Calculated properties

| crystal | symmetry | system | theory | mean atomic volume [Å3/atom] | expt. |
|---|---|---|---|---|---|
| titanium(III) nitride (TiN) | - | ε_[111] = +1.6%, uniaxial | PET-OMAD-S (machine-learned potential) | 9.3 | unstrained TiN (Fm-3m): volume 9.51 Å³/atom (diffraction) |
| WGeTi | I4mm | - | DFT (PBEsol) | 15.2 | - |